{"formula": "Fe₄PdPtB₄", "sg": "P4/m", "case": "non-spin-polarized", "xc": "PBEsol", "mean atomic volume [Å³ per atom]": 9.2}
{"formula": "Ti₅Mo₄Ir", "sg": "P4/mmm", "xc": "PBEsol", "mean atomic volume [Å³ per atom]": 15.1}
{"formula": "potassium bifluoride (KHF₂)", "sg": "R-3m", "xc": "PBEsol", "mean atomic volume [Å³ per atom]": 16.9, "experimental value": "KHF2 (I4/mcm): volume = 13.68 Å³/atom (diffraction)"}
{"formula": "ordered Mg₀.₅Hg₀.₅S₀.₇₅Se₀.₂₅", "sg": "R3m", "xc": "HSE06", "mean atomic volume [Å³ per atom]": 25.1}
{"formula": "CaPb₂Te₃", "sg": "I4/mmm", "xc": "LDA", "mean atomic volume [Å³ per atom]": 32.2}
{"formula": "In₂CN₂O₂", "sg": "P6₃/mmc", "xc": "r²SCAN", "mean atomic volume [Å³ per atom]": 12.5}
{"formula": "ScPt₅Ga₂", "sg": "I4/mmm", "xc": "PET-OMAD-S (machine-learned potential)", "mean atomic volume [Å³ per atom]": 15.0}
{"formula": "BaAg₂SiS₃Se", "sg": "Cm", "xc": "HSE06", "mean atomic volume [Å³ per atom]": 24.1}
{"formula": "2H delafossite silver aluminate", "case": "-1.2% isotropic strain within the (11-20) plane", "xc": "PET-OMAD-S (machine-learned potential)", "mean atomic volume [Å³ per atom]": 10.8, "experimental value": "unstrained AgAlO2 (P63/mmc): volume = 11.09 Å³/atom (diffraction)"}
{"formula": "CsAl₅S₈", "sg": "C2/m", "xc": "MACE-MPA-0 (machine-learned potential)", "mean atomic volume [Å³ per atom]": 19.9}
{"formula": "BaSc₂Al₂O₇", "sg": "P6₃/m", "case": "4.5 GPa", "xc": "r2SCAN+rVV10", "mean atomic volume [Å³ per atom]": 13.0}
{"formula": "Fe₂Pd₃Pt₂Ni", "sg": "Amm2", "case": "-1.5% strain applied along the [010] axis", "xc": "EAM (force field)", "mean atomic volume [Å³ per atom]": 13.4}